[DFT-PBE] ZrNiSb (zirconium nickel antimonide) [Pnma, No. 62]: magnetic moment = 0.00 μB per atom
[DFT-PBEsol] δ-Pd₂Al₃, +3% biaxial strain parallel to (112̄0): lattice constant a = 4.270 Å, lattice constant c = 5.319 Å, density = 5.974 g/cm³, mean distance to the nearest neighbour = 2.563 Å, shortest distance from Pd to its first shell of neighbours = 2.544 Å, longest distance from Pd to its first shell of neighbours = 3.016 Å; vs experiment: unstrained Pd2Al3 (P-3m1): density 6.132 g/cm³ (X-ray); unstrained Pd2Al3 (hexagonal, P-3m1): a = 4.216, c = 5.166 Å (X-ray diffraction)
[vdW-DF-cx] Pb2SnNb3O9 [P-3m1]: density of states within about 0.4 eV of the Fermi level = 0.352 states/eV per atom
[DFT (LDA)] AlB₅N₆ [R32, No. 155], +2% biaxial strain parallel to (0001): hole mass (harmonic mean over directions) = 0.984 m_e
[DFT-PBEsol] strontium nickel molybdate [I4/m, No. 87]: magnetic moment = 0.20 μB per atom
[PET-OMat-S (machine-learned potential)] barium manganite [R3m, No. 160], +4.5% biaxial strain parallel to (0001): volume = 14.7 Å³ per atom; vs experiment: unstrained BaMnO3 (P63/mmc): volume 13.03 Å³/atom (diffraction)
[DFT (LDA)] CoF [Fm-3m], at 10 GPa: lattice constant a = 4.275 Å, density = 6.624 g/cm³, mean distance to the nearest neighbour = 2.138 Å, mean distance from the Co site to its 6 nearest neighbours = 2.138 Å
[DFT-r2SCAN] TaVN₂ (tantalum vanadium nitride) [P6̄, No. 174], uniaxially strained by +1.5% along [11̄00], zero transverse strain: mean distance to the nearest neighbour = 2.044 Å, shortest distance from Ta to its first shell of neighbours = 2.017 Å, longest distance from Ta to its first shell of neighbours = 2.131 Å
[PET-OMat-S (machine-learned potential)] ordered Zr₀.₅Ti₀.₅Ge [Amm2, No. 38], uniaxial [100] strain of -1.5%: volume = 17.8 Å³ per atom
[PW91] InGa₂Sb₃ (indium gallium antimonide) [Cm, No. 8], Cm site ordering, fraction of unlike pairs = 50%: calculated band gap = 0.00 eV
[DFT-PBEsol] Li₂CdZnF₆ (lithium cadmium zinc fluoride) [R3, No. 146] (remark: doubtful): hole mass (harmonic mean over directions) = 3.303 m_e
[MACE-MPA-0 (machine-learned potential)] BaCaHfZrO6 [I-4], -1% biaxial strain in the (100) plane: energy relative to the unstrained cell = 2.850 meV/atom, mean in-plane stress, positive in tension = -3.258 GPa
[PET-MAD-S 1.6 (machine-learned potential)] Ta2Si2CGe3 [Cmm2]: lowest optical phonon at the zone centre (negative if imaginary) = 37.61 cm⁻¹
[DFT-PBEsol] In₃PAs₂ [I4̄m2, No. 119]: elastic constant C44 = 37.20 GPa, Poisson's ratio (Hill average) = 0.295, Vickers hardness (empirical estimate) = 4.216 GPa, longitudinal speed of sound in a polycrystal = 4.246 km/s, transverse speed of sound in a polycrystal = 2.289 km/s, elastic Debye temperature = 252.7 K
[DFT-PBE] indium [P6/mmm, No. 191]: density of states within about 0.2 eV of the Fermi level = 0.516 states/eV per atom, mean Fermi velocity = 11.41 10⁵ m/s
[DFT-PBE] ordered InTe₀.₅S₀.₅ [Fdd2, No. 43]: density = 5.190 g/cm³, mean distance to the nearest neighbour = 2.644 Å, lattice constant a = 10.60 Å, lattice constant b = 22.13 Å, lattice constant c = 8.496 Å
[DFT-PBEsol] Pb₂AlNbO₆ (lead aluminum niobium oxide) [Pmm2, No. 25]: formation energy = -2.22 eV per atom
[HSE06@PBE] KNbO3 [Pm-3m], -2% biaxial strain in the (001) plane: calculated smallest direct gap = 4.097 eV
[DFT-PBEsol] WCrP₂Cl₂ [P6̄m2, No. 187]: density of states within about 0.2 eV of the Fermi level = 0.822 states/eV per atom
[DFT-HSE06] PZT 50/50 [Pmm2, No. 25]: calculated smallest direct gap = 3.681 eV
[PBE+D3(BJ)] ordered MoS₁.₅Se₀.₅ [P3m1, No. 156], uniaxial [112̄0] strain of -0.5%: volume = 17.8 Å³ per atom
[PET-OMat-S (machine-learned potential)] ordered Hf₀.₇₅Zr₀.₂₅N [I4/mmm, No. 139]: formation energy = -1.81 eV per atom
[DFT (LDA)] Cu₃Fe₃SSe₅ [P3m1, No. 156], +3% biaxial strain parallel to (0001): magnetic moment = 0.63 μB per atom
[DFT-r2SCAN] CdMnSe₂ (cadmium manganese selenide) [Pm, No. 6], +3% biaxial strain parallel to (100): longest distance from Cd to its first shell of neighbours = 2.697 Å, strain normal to the (100) plane = -2.693 %